Simulation summary

formula & space group & method & volume per atom [Å^3/atom] & measured \\
\hline
tetragonal SrBeF$_4$ & I4$_1$/a, no. 88 & r2SCAN & 12.2 & - \\
BaMg2Bi2 & P-3m1 & r2SCAN+rVV10 & 33.7 & volume = 33.63 Å³/atom (diffraction) \\
Lu3(BO3)(CO3)3 & R-3c & r2SCAN & 12.4 & - \\
orthorhombic CaMgHg & Pnma, no. 62 & r2SCAN & 25.9 & - \\
hexagonal SrNiO$_3$ & - & r2SCAN+U & 11.9 & - \\
monoclinic SbS$_2$ & C2/m, no. 12 & r2SCAN+rVV10 & 23.7 & - \\
tetragonal NaBF$_4$ & I4$_1$/a, no. 88 & r2SCAN & 10.7 & NaBF4 (Cmcm): volume = 12.11 Å³/atom (diffraction) \\
Ca4Mg2N3 & P-3m1 & r2SCAN & 19.4 & - \\
tetragonal GaHf$_2$AsTe$_2$ & P$\bar{4}$m2, no. 115 & r2SCAN+rVV10 & 21.2 & - \\
monoclinic Li$_4$SrGe$_2$O$_7$ & Cc, no. 9 & r2SCAN & 11.5 & - \\
Sr3In2As4 & C2/c & r2SCAN+rVV10 & 28.9 & - \\
tetragonal HgGaAlSe$_4$ & I$\bar{4}$, no. 82 & r2SCAN+rVV10 & 25.3 & - \\
hexagonal NaNbO$_2$ & P6$_3$/mmc, no. 194 & r2SCAN+rVV10 & 11.0 & volume = 11.01 Å³/atom (diffraction) \\
alpha-Ti$_2$O$_3$ & - & r2SCAN & 10.3 & volume = 10.44 Å³/atom (diffraction) \\
rhombohedral CBrCl$_3$ & R3m, no. 160 & rev-vdW-DF2 & 28.5 & - \\
NaAlSnS4 & I-4 & r2SCAN+rVV10 & 25.1 & - \\
orthorhombic AgHg$_2$Te$_2$I & Imm2, no. 44 & HSE06+D3 & 33.9 & - \\
ScIrBi & F-43m & PBEsol & 21.9 & - \\
monoclinic Tl$_4$GeS$_4$ & Cc, no. 9 & r2SCAN+rVV10 & 27.3 & volume = 27.51 Å³/atom (diffraction) \\
orthorhombic ReTc & Pmma, no. 51 & r2SCAN & 14.5 & - \\
monoclinic YCuW2O8 & P2/c & HSE06 & 12.4 & volume = 12.21 Å³/atom (diffraction) \\
ScCo2 & Fd-3m & r2SCAN+rVV10 & 13.5 & volume = 13.63 Å³/atom (diffraction) \\
rhombohedral Sn$_2$O$_3$ & R3m, no. 160 & r2SCAN & 13.9 & - \\
LiTlO2 & Fd-3m & r2SCAN & 12.1 & - \\